## rhombohedral AgYTe2 (space group R3m)
HSE results
calculated minimum direct band gap: 2.40 eV

## α-aluminium oxide hydroxide
r²SCAN+rVV10 results
mass per unit volume: 3.41 g/cm3
energy above the lowest-energy combination of other phases: -23 meV per atom
cohesive energy: 5.49 eV atom⁻¹
experiment: density 3400 kg/m³ (diaspore, α, 298 K)

## trigonal SrMgZnP2 (space group P3m1)
LAK results
ΔEf: -1.0 eV atom⁻¹

## orthorhombic SrGa2Te4 (space group Cccm)
r²SCAN results
total magnetic moment per atom: 0.0 μB per atom

## orthorhombic BiCuSCl2 (space group Cmcm)
vdW-DF3-opt2 results
total magnetic moment per atom: 0.0 μB per atom

## rock-salt cobaltous oxide
r²SCANh results
total magnetic moment per atom: 0.0 μB per atom

## tetragonal TcGaGe (space group I4mm)
r²SCAN results
mass per unit volume: 9.29 g/cm3
cohesive energy: 4.58 eV atom⁻¹

## K2TeO3 (space group P-3)
r²SCANh results
calculated bandgap energy: 4.7 eV

## orthorhombic Eu3O4Br (space group Cmcm)
r²SCAN+rVV10 results
largest local moment: 5.94 Bohr magnetons
saturation magnetization: 1.45 T
energy by which FM order is favored over the best competing order: 4 meV per magnetic atom

## Lu2Cr2O7 (space group C2/m)
r²SCAN+U results
V/N: 14 Å3/atom

## cubic ordered CaSe0.25S0.75 (space group Pm-3m)
an optimally tuned hybrid (PBE-based) results
tuned SR EXX fraction: 35.7 %
Wannier function spread (tuning orbital): 2.11 Å²

## GaCrWO6 (space group Pbcn)
r²SCAN+U results
total magnetic moment per atom: 0.0 μB per atom

## rhombohedral NiRhF6 (space group R-3)
r²SCAN+U fit to orders, Monte Carlo results
TC from Jij fitted to energies of spin configurations: 55 K

## cubic GdPd4In3 (space group Im-3m)
r²SCAN results
remark: the magnetic order is undecided
largest local moment: 7.03 Bohr magnetons
saturation magnetization: 0.57 T
absolute value of the spin polarization at EF: 7 %
energy by which FM order is favored over the best competing order: 3 meV per magnetic atom

## monoclinic Pb2Mn3O8 (space group C2/m)
r²SCAN+U results
ΔEf: -1.7 eV atom⁻¹

## orthorhombic TiBAsO6 (space group Ima2)
HSE results
ΔEf: -2.2 eV atom⁻¹

## tetragonal BaMg2FeTe4Br (space group I4/mcm)
GGA-PBE results
mass per unit volume: 5.29 g/cm3
cohesive energy: 3.04 eV atom⁻¹
N(EF): 0.12 per eV per atom

## Cs2(OH)I (space group P21/m)
HSE results
calculated bandgap energy: 4.7 eV

## LiMnO2 (space group Cmc21)
r²SCAN+U+rVV10 results
ΔEf: -2.1 eV atom⁻¹
experiment: LiMnO2 (Pmmn): formation enthalpy -839.4 kJ/mol (powder, 300 K)

## BaVO3 (space group P4mm)
r²SCAN+U results
V/N: 13 Å3/atom

## SrMoO3 (space group P21/m)
r²SCAN+U results
total magnetic moment per atom: 0.0 μB per atom

## cubic Fr2BeOs(CN)6 (space group Fm-3m)
r²SCAN+rVV10 results
shear modulus G: 16 GPa
Young's modulus: 45 GPa

## monoclinic AgAuS (space group C2/c)
r²SCAN+rVV10 results
calculated bandgap energy: 0.5 eV

## trigonal NaCaFeF6 (space group P-31c)
r²SCAN+U results
mass per unit volume: 3.17 g/cm3
energy above the lowest-energy combination of other phases: 14 meV per atom